Calculated properties

rhombohedral MnSe8V3 in R-3m, #166
functional: r²SCAN+rVV10
remark: not the ground state
V/N: 21.3 Å³ per atom

trigonal BaGe4O9 in P321, #150, -1.6% isotropic strain within the (11-20) plane
functional: rigid-ion Morse (force field)
remark: doubtful: the cell isn't fully relaxed
V/N: 13.8 Å³ per atom
measured: unstrained BaGe4O9 (P3): volume = 13.17 Å³/atom (diffraction)

tetragonal Ag2Ba2O2Se2Zn in I4/mmm, #139
functional: r²SCAN+D3(BJ)
V/N: 19.7 Å³ per atom

CsCl-type FeSi, +1% isotropic strain within the (111) plane
functional: r²SCAN+rVV10
V/N: 10.2 Å³ per atom

tetragonal Sb4V5 in I4/m, #87
functional: PBEsol
V/N: 17.9 Å³ per atom

orthorhombic C4H6N2S2Sn in Pmmn, #59, at 4 GPa
functional: r²SCAN+rVV10+SOC
V/N: 11.4 Å³ per atom
measured: C4H6N2S2Sn (Pmmn) at ambient pressure: volume = 13.92 Å³/atom (174 K, diffraction)

MnAu9Cu2 in P4/mmm
functional: PET-OMat-S (machine-learned potential)
V/N: 16.8 Å³ per atom

tetragonal AlAuO2 in I-42d, #122
functional: r²SCAN+rVV10
V/N: 12.8 Å³ per atom

monoclinic Ag5Au7O16Sb4 in P2, #3
functional: r²SCAN
V/N: 14.6 Å³ per atom

hexagonal NaS2Sc in P6_3/mmc, #194
functional: LDA
V/N: 19.1 Å³ per atom

orthorhombic HfNi2Si in Pmma, #51
functional: MACE-MPA-0 (machine-learned potential)
V/N: 13.6 Å³ per atom

Sb2STe2 in P2/m, -1% uniaxial strain along [010]
functional: PET-MAD-S 1.6+D3(BJ) (machine-learned potential)
V/N: 29.9 Å³ per atom